First-principles data

Calculations on Sc₂Ge₂O₅ (P3̄m1) with evGW@r2SCAN yield a strong-absorption onset (α = 10 μm⁻¹) of 1.828 eV, an optical reflectivity at a wavelength of 589 nm of 22.52 %, a real part of the complex refractive index at 589 nm of 2.671, an Im(ñ) at 589 nm of 0.560, a real part of the complex refractive index at 193 nm of 2.540 and an Im(ñ) at 193 nm of 1.789. Calculations on InGa₄AlSb₆ (Pmm2) with DFT-HSE06 yield a strong-absorption onset (α = 10 μm⁻¹) of 1.951 eV, an optical reflectivity at a wavelength of 589 nm of 38.16 %, a real part of the complex refractive index at 589 nm of 4.132, an Im(ñ) at 589 nm of 0.624, a real part of the complex refractive index at 193 nm of 1.101 and an Im(ñ) at 193 nm of 2.399. When SrB2O4 (Pbcn) is measured, the refractive index is 1.65 (powder, at 589 nm, middle principal value, grain immersion). With r2SCAN-L, we obtain for SrB₂O₄ (strontium metaborate) (Cccm) a strong-absorption onset (α = 10 μm⁻¹) of 8.207 eV, an optical reflectivity at a wavelength of 589 nm of 6.844 %, a real part of the complex refractive index at 589 nm of 1.709, an Im(ñ) at 589 nm of 0.000, a real part of the complex refractive index at 193 nm of 1.891 and an Im(ñ) at 193 nm of 0.045. Calculations on Zn5HgSe3Te3 (P3m1) (at 1.5 GPa) with DFT-PBEsol yield a strong-absorption onset (α = 10 μm⁻¹) of 2.514 eV, an optical reflectivity at a wavelength of 589 nm of 28.77 %, a real part of the complex refractive index at 589 nm of 3.290, an Im(ñ) at 589 nm of 0.266, a real part of the complex refractive index at 193 nm of 1.653 and an Im(ñ) at 193 nm of 2.464. Calculations on HfZr₃O₈ (I4̄2m) with TPSS yield a strong-absorption onset (α = 10 μm⁻¹) of 4.604 eV, an optical reflectivity at a wavelength of 589 nm of 16.82 %, a real part of the complex refractive index at 589 nm of 2.390, an Im(ñ) at 589 nm of 0.000, a real part of the complex refractive index at 193 nm of 2.700 and an Im(ñ) at 193 nm of 1.004. Calculations on SiNH₆F (R3m) with B3PW91 yield a strong-absorption onset (α = 10 μm⁻¹) of 8.581 eV, an optical reflectivity at a wavelength of 589 nm of 4.012 %, a real part of the complex refractive index at 589 nm of 1.501, an Im(ñ) at 589 nm of 0.000, a real part of the complex refractive index at 193 nm of 1.651 and an Im(ñ) at 193 nm of 0.000. Calculations on CuAsN2 (Fdd2) (I-4 order) with DFT-HSE06 yield a strong-absorption onset (α = 10 μm⁻¹) of 2.847 eV, an optical reflectivity at a wavelength of 589 nm of 24.31 %, a real part of the complex refractive index at 589 nm of 2.906, an Im(ñ) at 589 nm of 0.319, a real part of the complex refractive index at 193 nm of 2.123 and an Im(ñ) at 193 nm of 1.041. Calculations on SiC₂N₄ (Pn3̄m) (+3.6% biaxial strain in the (111) plane, other dimensions held) with DFT-r2SCAN yield a strong-absorption onset (α = 10 μm⁻¹) of 4.774 eV, an optical reflectivity at a wavelength of 589 nm of 6.591 %, a real part of the complex refractive index at 589 nm of 1.691, an Im(ñ) at 589 nm of 0.000, a real part of the complex refractive index at 193 nm of 1.233 and an Im(ñ) at 193 nm of 1.245. Calculations on HfSn₂PtS₈ (P3m1) with r2SCAN+rVV10 yield a strong-absorption onset (α = 10 μm⁻¹) of 2.014 eV, an optical reflectivity at a wavelength of 589 nm of 34.34 %, a real part of the complex refractive index at 589 nm of 3.715, an Im(ñ) at 589 nm of 0.631, a real part of the complex refractive index at 193 nm of 2.426 and an Im(ñ) at 193 nm of 1.697. Calculations on Cs₃AlF₆ (tricesium hexafluoroaluminate) (I4/mmm) with DFT-PBEsol yield a strong-absorption onset (α = 10 μm⁻¹) of 7.290 eV, an optical reflectivity at a wavelength of 589 nm of 5.033 %, a real part of the complex refractive index at 589 nm of 1.578, an Im(ñ) at 589 nm of 0.000, a real part of the complex refractive index at 193 nm of 1.813 and an Im(ñ) at 193 nm of 0.040. Calculations on Cs6TaNbSe8 (P-43m) (on the lattice of Cs6TaNbPo8) with DFT-r2SCAN yield a strong-absorption onset (α = 10 μm⁻¹) of 2.647 eV, an optical reflectivity at a wavelength of 589 nm of 13.96 %, a real part of the complex refractive index at 589 nm of 2.193, an Im(ñ) at 589 nm of 0.000, a real part of the complex refractive index at 193 nm of 1.638 and an Im(ñ) at 193 nm of 1.433. With DFT-r2SCAN, we obtain for BeHg₃SeTe₃ (Amm2) (at 3 GPa) a strong-absorption onset (α = 10 μm⁻¹) of 1.840 eV, an optical reflectivity at a wavelength of 589 nm of 36.53 %, a real part of the complex refractive index at 589 nm of 3.789, an Im(ñ) at 589 nm of 0.971, a real part of the complex refractive index at 193 nm of 1.889 and an Im(ñ) at 193 nm of 2.078. Calculations on GaB4N3P2 (R3m) with DFT-r2SCAN yield a strong-absorption onset (α = 10 μm⁻¹) of 4.319 eV, an optical reflectivity at a wavelength of 589 nm of 21.68 %, a real part of the complex refractive index at 589 nm of 2.742, an Im(ñ) at 589 nm of 0.023, a real part of the complex refractive index at 193 nm of 3.353 and an Im(ñ) at 193 nm of 1.201. Calculations on K2NiF4-type strontium orthostannate (I4/mmm) (at 3 GPa) with mBJ yield a strong-absorption onset (α = 10 μm⁻¹) of 5.914 eV, an optical reflectivity at a wavelength of 589 nm of 8.088 %, a real part of the complex refractive index at 589 nm of 1.795, an Im(ñ) at 589 nm of 0.000, a real part of the complex refractive index at 193 nm of 2.181 and an Im(ñ) at 193 nm of 0.233. With SOGGA, we obtain for MgCu₂GeSe₄ (I4̄) a strong-absorption onset (α = 10 μm⁻¹) of 1.220 eV, an optical reflectivity at a wavelength of 589 nm of 25.72 %, a real part of the complex refractive index at 589 nm of 2.750, an Im(ñ) at 589 nm of 0.863, a real part of the complex refractive index at 193 nm of 2.140 and an Im(ñ) at 193 nm of 2.181. Calculations on BeMg2SeTe2 (Imm2) (+1.2% biaxial strain in the (010) plane) with HSEsol yield a strong-absorption onset (α = 10 μm⁻¹) of 4.195 eV, an optical reflectivity at a wavelength of 589 nm of 17.93 %, a real part of the complex refractive index at 589 nm of 2.469, an Im(ñ) at 589 nm of 0.000, a real part of the complex refractive index at 193 nm of 2.170 and an Im(ñ) at 193 nm of 2.420. Calculations on SrSbAsO6 (P312) with TASK yield a strong-absorption onset (α = 10 μm⁻¹) of 5.688 eV, an optical reflectivity at a wavelength of 589 nm of 7.266 %, a real part of the complex refractive index at 589 nm of 1.738, an Im(ñ) at 589 nm of 0.000, a real part of the complex refractive index at 193 nm of 2.040 and an Im(ñ) at 193 nm of 0.460. Calculations on NaCd2InS4 (Cm) (on the lattice of AgCd2InS4) with DFT-r2SCAN yield a strong-absorption onset (α = 10 μm⁻¹) of 3.307 eV, an optical reflectivity at a wavelength of 589 nm of 17.66 %, a real part of the complex refractive index at 589 nm of 2.431, an Im(ñ) at 589 nm of 0.196, a real part of the complex refractive index at 193 nm of 2.315 and an Im(ñ) at 193 nm of 1.368. With DD-r2SCANH, we obtain for NaNbWO₆ (P4̄2₁m) a strong-absorption onset (α = 10 μm⁻¹) of 5.201 eV, an optical reflectivity at a wavelength of 589 nm of 13.31 %, a real part of the complex refractive index at 589 nm of 2.149, an Im(ñ) at 589 nm of 0.000, a real part of the complex refractive index at 193 nm of 2.425 and an Im(ñ) at 193 nm of 1.319. With DFT-HSE06, we obtain for Rb₂NbSeCl₅ (I4mm) a strong-absorption onset (α = 10 μm⁻¹) of 3.171 eV, an optical reflectivity at a wavelength of 589 nm of 11.63 %, a real part of the complex refractive index at 589 nm of 2.035, an Im(ñ) at 589 nm of 0.000, a real part of the complex refractive index at 193 nm of 1.844 and an Im(ñ) at 193 nm of 0.702. Calculations on LiBi₂NbO₆ (R3) (R3 order with 50% unlike pairs) with DFT-PBEsol yield a strong-absorption onset (α = 10 μm⁻¹) of 2.985 eV, an optical reflectivity at a wavelength of 589 nm of 24.11 %, a real part of the complex refractive index at 589 nm of 2.929, an Im(ñ) at 589 nm of 0.000, a real part of the complex refractive index at 193 nm of 2.056 and an Im(ñ) at 193 nm of 2.005. Calculations on CsKSe (P4/nmm) with M08-HX yield a strong-absorption onset (α = 10 μm⁻¹) of 5.080 eV, an optical reflectivity at a wavelength of 589 nm of 8.503 %, a real part of the complex refractive index at 589 nm of 1.823, an Im(ñ) at 589 nm of 0.000, a real part of the complex refractive index at 193 nm of 2.530 and an Im(ñ) at 193 nm of 1.362. With DFT-PBEsol, we obtain for MgZn5SiO8 (Immm) (on the lattice of Zn5CdSiO8) a strong-absorption onset (α = 10 μm⁻¹) of 3.400 eV, an optical reflectivity at a wavelength of 589 nm of 14.48 %, a real part of the complex refractive index at 589 nm of 2.228, an Im(ñ) at 589 nm of 0.014, a real part of the complex refractive index at 193 nm of 2.088 and an Im(ñ) at 193 nm of 0.699. With DFT-HSE06, we obtain for rhombohedral AgBiSe2 (R-3m) (at 1.5 GPa) a strong-absorption onset (α = 10 μm⁻¹) of 1.918 eV, an optical reflectivity at a wavelength of 589 nm of 47.53 %, a real part of the complex refractive index at 589 nm of 5.292, an Im(ñ) at 589 nm of 0.868, a real part of the complex refractive index at 193 nm of 0.975 and an Im(ñ) at 193 nm of 1.566.